{"compound": "V", "space_group": "Pm-3n, no. 223", "method": "r²SCAN", "volume [Å³/atom]": 14, "experiment": "V (Im-3m): volume = 13.73 Å³/atom (diffraction)"}
{"compound": "PbHg2STe2", "space_group": "P3m1, no. 156", "method": "PBEsol", "shear modulus (Hill average) [GPa]": 11.56, "Young's modulus (Hill average) [GPa]": 30.59, "elastic constant C11 [GPa]": 64.70, "elastic constant C12 [GPa]": 41.43, "elastic constant C13 [GPa]": 9.76, "elastic constant C33 [GPa]": 35.21}
{"compound": "GeSi8C", "space_group": "R3m, no. 160", "method": "r2SCAN+SOC", "energy of formation [eV/atom]": 0.2}
{"compound": "WPtNi2Al4", "space_group": "R3m, no. 160", "method": "PET-OMAD-S (machine-learned potential)", "volume [Å³/atom]": 13}
{"compound": "YInN2", "space_group": "C2/m, no. 12", "method": "r²SCAN", "mean electron mass [m_e]": 0.19}
{"compound": "Rb2K2ZnBi2", "space_group": "R-3m", "method": "N12", "volume [Å³/atom]": 48}
{"compound": "BiOF", "space_group": "R-3m", "method": "r2SCAN+SOC", "calculated smallest direct gap [eV]": 3.212, "experiment": "BiOF (P4/nmm): band gap = 3.64 eV"}
{"compound": "Rb3Nb2S11", "space_group": "C2/c", "method": "PBEsol", "density [g/cm³]": 3.014, "mean distance to the nearest neighbour [Å]": 2.352, "lattice constant a [Å]": 35.77, "lattice constant b [Å]": 8.038, "lattice constant c [Å]": 12.34, "β of the conventional cell [°]": 99.02}
{"compound": "Sr2IrPt3In4", "space_group": "P-4m2, no. 115", "system": "at p = 6 GPa", "method": "r²SCAN", "remark": "doubtful", "density of states within about 0.2 eV of the Fermi level [states/eV per atom]": 0.466}
{"compound": "CaAsP2", "space_group": "P-1", "method": "B1WC", "calculated band gap [eV]": 1.2}
{"compound": "Na2ReF6", "space_group": "P-3m1", "method": "OFR2", "hole mass (harmonic mean over directions) [m_e]": 4.518, "largest spin moment on one atom [μB]": 2.492}
{"compound": "Rh4Zn3Bi", "space_group": "I4/mmm, no. 139", "method": "r²SCAN", "density [g/cm³]": 11.60, "mean distance to the nearest neighbour [Å]": 2.619, "lattice constant a [Å]": 4.378, "lattice constant c [Å]": 12.20, "mean distance from the Bi site to its 8 nearest neighbours [Å]": 2.697}
{"compound": "Li2MgY3S6", "space_group": "C2/m, no. 12", "method": "r²SCAN", "shortest distance from S to its first shell of neighbours [Å]": 2.645, "longest distance from S to its first shell of neighbours [Å]": 2.771}
{"compound": "CaIn2", "space_group": "P6_3/mmc, no. 194", "system": "biaxially strained by +4.5% in the (11-20) plane", "method": "r²SCAN", "lattice constant a [Å]": 5.042, "lattice constant c [Å]": 8.163, "density [g/cm³]": 5.165, "mean distance to the nearest neighbour [Å]": 3.061, "shortest distance from Ca to its first shell of neighbours [Å]": 3.283, "longest distance from Ca to its first shell of neighbours [Å]": 4.085, "experiment": "unstrained CaIn2 (CaIn2 type, P63/mmc): a = 4.9, c = 7.75 Å"}
{"compound": "In3Ga5Se5S3", "space_group": "P3m1, no. 156", "system": "biaxially strained by -1.5% in the (0001) plane", "method": "r2SCAN+D3(BJ)", "volume [Å³/atom]": 25}
{"compound": "AuNi2InSn4", "space_group": "P-3m1, no. 164", "system": "biaxially strained by +1% in the (11-20) plane", "method": "r²SCAN", "density of states within about 0.2 eV of the Fermi level [states/eV per atom]": 0.406, "energy relative to the unstrained cell [meV/atom]": 1.792, "mean in-plane stress, positive in tension [GPa]": 1.381}
{"compound": "C10H18Br2N4S2Sn", "space_group": "P-1, no. 2", "system": "at p = 2 GPa", "method": "rVV10", "volume [Å³/atom]": 10, "experiment": "C10H18Br2N4S2Sn (P-1) at ambient pressure: volume = 11.75 Å³/atom (293 K, diffraction)"}
{"compound": "Sn5SSe4", "space_group": "C2/m, no. 12", "system": "at p = 3 GPa", "method": "PBEsol", "longest distance from S to its first shell of neighbours [Å]": 2.855, "change in volume [%]": -4.674}
{"compound": "InGeSb", "space_group": "P6_3mc, no. 186", "method": "PBEsol", "volume [Å³/atom]": 26}
{"compound": "Co2Ni2CuRu2", "space_group": "Pm, no. 6", "method": "PBEsol", "density of states within about 0.4 eV of the Fermi level [states/eV per atom]": 1.341, "spin polarisation near the Fermi level [%]": -1.48, "largest spin moment on one atom [μB]": 1.694}
{"compound": "Sc2Rh6B", "space_group": "Fm-3m, no. 225", "method": "PET-MAD-S 1.6 (machine-learned potential)", "energy of formation [eV/atom]": -0.8}
{"compound": "Hf2V3Os", "space_group": "R-3m, no. 166", "method": "SCAN", "remark": "doubtful: the average over energy may be far from the value at the Fermi level itself, and can even change the other way", "density of states within about 0.2 eV of the Fermi level [states/eV per atom]": 0.903}
{"compound": "La2Sb4O8BrCl", "space_group": "I4/mmm", "method": "MS0", "remark": "doubtful: it includes the strain energy of another functional's geometry", "energy of formation [eV/atom]": -2.1}
{"compound": "C4H5NO4S", "space_group": "P-1, no. 2", "system": "biaxially strained by +1.5% in the (001) plane", "method": "PET-OMat-S+D3(BJ) (machine-learned potential)", "volume [Å³/atom]": 10, "experiment": "unstrained C4H5NO4S (P-1): volume = 10.29 Å³/atom (150 K, diffraction)"}
{"compound": "SbAlF6", "space_group": "R-3, no. 148", "method": "DSH", "calculated smallest direct gap [eV]": 8.183}
{"compound": "Mn2Pt2Ni5", "space_group": "C2/m", "method": "MACE-MPA-0 (machine-learned potential)", "shear modulus (Hill average) [GPa]": 70.38, "Young's modulus (Hill average) [GPa]": 185.4, "Poisson's ratio (Hill average)": 0.317, "longitudinal speed of sound in a polycrystal [km/s]": 4.777, "transverse speed of sound in a polycrystal [km/s]": 2.474, "elastic Debye temperature [K]": 353.1}
{"compound": "GeSiC", "space_group": "Ima2, no. 46", "system": "at p = 9 GPa", "method": "PBEsol", "density of states within about 0.2 eV of the Fermi level [states/eV per atom]": 0.342}
{"compound": "MnCo3Pt2Ni2", "space_group": "P-4m2, no. 115", "system": "at p = 12 GPa", "method": "MS-B86bl", "net moment [μB/atom]": 1.4}
{"compound": "SrCu3O4", "space_group": "Pm-3n, no. 223", "method": "PBEsol+DMFT", "largest lasting moment of a d shell in the paramagnet [μB]": 0.824, "largest instantaneous moment of a d shell [μB]": 0.934}
{"compound": "Ru2Ni3Al3Si2", "space_group": "Amm2, no. 38", "system": "biaxially strained by +2% in the (001) plane", "method": "r²SCAN", "volume [Å³/atom]": 12}
{"compound": "Sr2Mg5Si3", "space_group": "P4mm, no. 99", "method": "WC", "volume [Å³/atom]": 24}
{"compound": "Ir3B2", "space_group": "Imma, no. 74", "method": "r²SCAN", "energy of formation [eV/atom]": -0.2}